At the PET-OMat-S (machine-learned potential) level, Li3In2 (R-3m) (+1% biaxial strain in the (0001) plane) shows a volume per atom of 19 Å³/atom. Experimentally, unstrained Li3In2 (R-3m) has a volume of 19.18 Å³/atom (diffraction).
According to GGA-PBEsol, NaCrSe2 (P-3m1) (at 4.5 GPa) has a unit-cell parameter a of 3.630 Å, a unit-cell parameter c of 6.610 Å, a ρ_calc of 5.128 g/cm³, a mean nearest-neighbour (NN) spacing of 2.586 Å, a shortest Na nearest-neighbour distance of 2.866 Å and a maximum first-shell Na–neighbour separation r_max of 2.866 Å.
At the SG4 level, Ta5Al2C3 (R-3m) (remark: doubtful: it includes the strain energy of another functional's geometry) shows a ΔEf of -0.6 eV per atom.
According to r²SCAN, CsZnBi (P4/nmm) has a ΔEf of -0.3 eV per atom.
At the r2SCAN+D3(BJ) level, C6H16O14 (P-1) (at 0.5 GPa) shows an effective mass of electrons of 0.67 mₑ.
According to EAM (force field), FeNi2Au (R-3m) (remark: without LO-TO splitting) has a top zone-centre optical mode of 268 cm⁻¹.
At the HSE06 level, Ni2Se3 (Cmcm) (remark: doubtful: it includes the strain energy of another functional's geometry) shows a ΔEf of -0.4 eV per atom.
According to GGA-PBEsol, Ga4GeSb2Te (Fmm2) (I-42m order) has a volume per atom of 28 Å³/atom.
At the GGA-PBEsol level, La5Sb4As (Immm) shows a volume per atom of 33 Å³/atom.
According to r2SCAN+D3(BJ), C2N2S3 (Pnma) (at 2 GPa) has an orientationally averaged effective hole mass (harmonic average) of 2.131 mₑ.
According to r²SCAN, CoB (cobalt monoboride) (Pnma) (-0.75% biaxial strain in the (100) plane) has a volume per atom of 8 Å³/atom. When unstrained CoB (Pnma) is measured, the volume is 7.86 Å³/atom (diffraction).
According to r2SCAN+D3(BJ)-ATM, Cs3VTe4 (I-43m) has a ΔEf of -0.9 eV per atom.
At the LDA level, a two-dimensional crystal of Ga4TeSeS2 (+1.5% uniaxial strain along a shortest lattice vector, other dimensions held) shows a computed E_gap of 1.6 eV.
According to r²SCAN, In5PAs4 (Imm2) (remark: doubtful: the gap is so narrow that the bands may be inverted) has an effective mass of electrons of 0.02 mₑ.
At the r²SCAN level, Mn3CoNi4 (I4/mmm) shows a net magnetic moment μ of 1.8 μB/atom.
According to PET-MAD-S 1.6 (machine-learned potential), YAu2GaAl (P4/nmm) (+0.8% biaxial strain in the (001) plane) has a volume per atom of 20 Å³/atom.
At the PET-OMat-S (machine-learned potential) level, W2Fe3As (P63/mmc) shows an isotropic shear modulus μ (Hill approximation) of 110.0 GPa, a polycrystalline Young's modulus (Hill) of 283.4 GPa, a c11 of 384.0 GPa, a c12 of 166.8 GPa, a c13 of 139.3 GPa and a c33 of 358.7 GPa.
At the r2SCAN+D3(BJ) level, C8H10ClN3O (P-1) (at 0.5 GPa) (remark: without LO-TO splitting) shows a top zone-centre optical mode of 3594 cm⁻¹.
According to PBEsol+SOC, CePtPO (P4/nmm) has a computed E_gap of 0.0 eV.
According to mBJ, Ga7AlS8 (P3m1) (+2% biaxial strain in the (0001) plane) has a computed E_gap of 2.2 eV.
According to HSE06, RuNiAg2Al6 (Amm2) has a computed E_gap of 0.0 eV.
At the GGA-PBEsol level, Li4OBr2 (I4/mmm) (+2% biaxial strain in the (110) plane) shows an orientationally averaged effective hole mass (harmonic average) of 2.310 mₑ, a strain-induced change in total energy of 2.551 meV atom⁻¹ and an average in-plane stress (tensile positive) of 1.361 GPa.
According to LDA, HgPbSeTe (R3m) (remark: without LO-TO splitting) has a top zone-centre optical mode of 157 cm⁻¹.
According to LAK, HfTaS2Se2 (C2/m) has an electronic density of states near the Fermi level (within about 0.2 eV) of 0.352 states/eV per atom.
According to SevenNet-0 (machine-learned potential), Pb2SnSTe2 (I4/mmm) has a c44 of 9.90 GPa, a ν (Hill average) of 0.290, a longitudinal acoustic velocity (polycrystalline average) of 2.888 km/s, a vt (polycrystal) of 1.570 km/s and a Debye temperature from elastic constants of 163.8 K.
According to HSE06+D3, C4H4N8O2 (P21/c) (-1.2% uniaxial strain along [001]) has a computed E_gap of 3.4 eV.
At the TM level, BaZrN2 (R-3m) (remark: doubtful: the average over energy may be far from the value at the Fermi level itself, and can even change the other way) shows an electronic density of states near the Fermi level (within about 0.2 eV) of 0.170 states/eV per atom.
At the GGA-PBEsol level, Cd2Zn3Se5 (I-4m2) (+2.4% biaxial strain in the (001) plane) shows a volume per atom of 25 Å³/atom.
At the GGA-PBEsol level, Ag2FeSe2O6 (R-3m) (remark: not the ground state) shows a ΔEf of -0.6 eV per atom.
At the LDA level, Mg2Sn2P3As (C2) shows a computed E_gap of 1.1 eV.
According to HSE06, NaGaSbH (P63mc) has a computed lowest direct bandgap of 1.775 eV and a median energy of optical excitations of 4.162 eV.
According to HSE06+D3(BJ), C10H8Cl2CuI2N2 (P-1) (+0.5% uniaxial strain along [100]) has a net magnetic moment μ of 0.0 μB/atom.